Computed values

Compound, Symmetry, Method, Result, measured
KTl3(SeO3)2, C2/m, DFT-r2SCAN, "occupation n_4p per Se atom 2.2; selenium 4p band centre (filled states only, valence band top at zero) -4.96 eV; occupation n_2p per O atom 4.9; oxygen 2p band centre (filled states only, valence band top at zero) -2.69 eV", -
CoInS3Ti, P2_1/m, DFT-r2SCAN, average cobalt spin moment with its induced spin polarisation included 1.7 μB, -
CuHf4Rh3, I4/mmm, DFT-r2SCAN, CIE 1976 lightness 73; a* (CIELAB colour) 4; CIELAB b* 18; CIELAB chroma C* 18, -
Ge2InMgY, P3m1, DFT-HSE06, calculated VBM–CBM gap 0.00 eV, -
MoSb2V5, P-4m2, DFT-r2SCAN, mean atomic volume 15.0 A^3/atom, -
CCo2RuY, P4/mmm, DFT-r2SCAN, mean atomic volume 12.8 A^3/atom, -
C2Cs2CuO6, C2/m, DFT-r2SCAN, electron effective mass for density of states calculations 12 m_e; effective density of states in the conduction band at 300 K 9.8e+20 cm⁻³; separation between the lowest conduction band and the next one of the same spin 2.80 eV; hole eff. mass 3.5 m_e; mdh* 12 m_e; valence band effective density of states Nv at 300 K 9.8e+20 cm⁻³, -
Ag4Ca3Sr3, Amm2, DFT-r2SCAN, rigidity modulus 12.3 GPa; Young's modulus 32.5 GPa; Poisson ratio 0.32; density 4.25 g/cc; K 29.4 GPa; universal elastic anisotropy index 0.67, -
Rb2NbF7, C2/c, DFT-r2SCAN, effective mass of holes at 4° to the c-axis 18 m_e, -
C10H14B2CdCl4N2O4, P-1, r2SCAN+rVV10, nearest-neighbour bond length d(H–O) 0.98 Å; nearest-neighbour bond length d(N–H) 1.03 Å; nearest-neighbour bond length d(H–C) 1.08 Å; nearest-neighbour bond length d(B–O) 1.35 Å; distance between nearest carbon atoms 1.38 Å; nearest-neighbour bond length d(H–Cl) 2.03 Å, -
ScSeCl, P42/mmc, r2SCAN+rVV10, nearest-neighbour bond length d(Sc–Cl) 2.50 Å; nearest-neighbour bond length d(Sc–Se) 2.68 Å, -
tricalcium diborate, P-1, DFT-r2SCAN, mean atomic volume 11.6 A^3/atom, Ca3(BO3)2 (R-3c): volume = 11.59 Å³/atom (diffraction)